Computed values

## CuNiAl2 in Fm-3m
DFT-PBEsol results
ρ_calc: 5.973 g/cm^3
average distance from each atom to its closest neighbor: 2.515 angstrom
cell parameter a: 5.808 angstrom
mean bond length between the Cu site and its 8 nearest neighbours: 2.515 angstrom

## BN in P-6m2, -4.5% biaxial strain in the (0001) plane
HSE03 results
computed direct band gap: 5.960 eV
expt.: BN (hexagonal (h-BN), P63/mmc): smallest direct gap = 6.4 eV (film, 300 K, photocurrent spectroscopy)